We ran DFT (LDA) on LuN(001) [Fm3̄m] (4.7 Å thick) and found that its calculated minimum direct band gap is 0.319 eV. Measurements on bulk LuN (Fm-3m) find a smallest direct gap of 1.55 eV (optical absorption edge).
When the (0001) facet of quartz (SiO₂) [P3₁21] (5.5 Å thick) is calculated with PBE0@PBE, the calculated minimum direct band gap is 6.289 eV. Experimentally, bulk SiO2 (P42/mnm) has an optical gap of 8.75 eV (single crystal, 290 K, optical absorption threshold).
We ran DFT-PBE on zinc-blende ScN(110) [F4̄3m] (8.6 Å thick) and found that its calculated minimum direct band gap is 1.714 eV. When bulk ScN (rock-salt, Fm-3m) is measured, the smallest direct gap is 2.1 eV.
We ran PBE+D3(BJ) on a 2D sheet of Sb₄Se₃Te₃ [Pm] (1L) and found that its calculated minimum direct band gap is 0.921 eV.